Simulation summary

compound; symmetry; system; measured; theory; result
IrGe; Pnma, No. 62; -; electron–phonon coupling constant 0.78 (polycrystal, by McMillan's formula, McMillan formula from measured Tc and calorimetric Debye temperature), superconducting temperature 4.7 K (B13, MnP type); r²SCAN; "electron–phonon coupling constant λ 0.82; percentage of the electron-phonon coupling constant λ from the three lowest branches 45 %; superconducting transition temperature 4.1 K; anisotropic superconducting transition temperature 4.6 K; McMillan superconducting critical temperature 4.5 K; superconducting transition temperature from the Allen–Dynes formula 4.7 K"
CuAl3P2Se2; P-4m2; electrons; -; HSE06 + spin-orbit coupling; maximum power factor per unit relaxation time (PF/τ) for Seebeck magnitudes ≥ 100 μV/K at 300 K 6.5 ×10¹⁰ W/(m K² s)
CoBiTeO6; P-31c, No. 163; -; -; r²SCAN+U; "Bi c-axis RMS displacement at 298 K 0.074 Å; root mean square atomic displacement (Bi, ⊥ c, 298 K) 0.076 Å; Co c-axis RMS displacement at 298 K 0.067 Å; root mean square atomic displacement (Co, ⊥ c, 298 K) 0.054 Å; Te c-axis RMS displacement at 298 K 0.064 Å; root mean square atomic displacement (Te, ⊥ c, 298 K) 0.053 Å"
Na3VO3S; R3c; at 300 K; -; r²SCAN; "cubic anharmonic force as a percentage of the harmonic force at classical thermal displacements 18; four-phonon percentage of the total scattering rate of heat-carrying phonons 23; Wigner coherence term as a percentage of total κL 32"
MgCaSiO4 olivine; -; -; -; r²SCAN; "percent a-axis strain at 1% volumetric strain 0.45; percentage b-axis strain at 1% volumetric strain 0.29; axial strain εc (%) at a volume strain of 1% 0.26"
PdLa2BaO5; P4/mbm, No. 127; at 300 kelvin; -; r²SCAN; "wavenumber below which modes carry 50% of the heat in a polycrystal with 100 nm grains 99 cm⁻¹; wavenumber below which modes carry 90% of the heat in a polycrystal with 100 nm grains 325 cm⁻¹"
BaMnP2S8; P-3; at 300 K; -; r²SCAN; "cubic anharmonic force as a percentage of the harmonic force at classical thermal displacements 18; four-phonon percentage of the total scattering rate of heat-carrying phonons 9; Wigner coherence term as a percentage of total κL 18"
RhScSr3O6; R-3c, No. 167; -; -; r²SCAN; "lattice vibrational free energy at 50 K 57 meV/atom; lattice vibrational free energy at 100 K 56 meV/atom; lattice vibrational free energy at 200 K 46 meV/atom; lattice vibrational free energy at 298 K 27 meV/atom; lattice vibrational free energy at 600 K -66 meV/atom; lattice vibrational free energy at 1000 K -247 meV/atom"
SrMgZnF6; P-31c; -; -; r²SCAN; "percent a-axis strain at 1% volumetric strain 0.24; axial strain εc (%) at a volume strain of 1% 0.53"
BiGaPt2Zr2; I-42d, No. 122; -; -; r²SCAN; "stiffness matrix element C11 202 GPa; stiffness matrix element C12 105 GPa; stiffness matrix element C13 103 GPa; stiffness matrix element C33 201 GPa; stiffness matrix element C44 66.7 GPa; stiffness matrix element C66 66.6 GPa"
ScGdS3; Pnma, No. 62; -; -; r²SCAN; "Gd RMS displacement per axis at 0 K 0.038 Å; Sc RMS displacement per axis at 0 K 0.046 Å; S RMS displacement per axis at 0 K 0.052 Å"
Sn3PO4F3; R3, No. 146; mobile electrons; -; HSE06 + spin-orbit coupling; "absolute Seebeck coefficient S(T = 600 K) at doping level N = 1e+18 cm⁻³ -759 uV/K; absolute Seebeck coefficient S(T = 600 K) at doping level N = 1e+19 cm⁻³ -561 uV/K; absolute Seebeck coefficient S(T = 600 K) at doping level N = 1e+20 cm⁻³ -363 uV/K; absolute Seebeck coefficient S(T = 600 K) at doping level N = 1e+21 cm⁻³ -170 uV/K"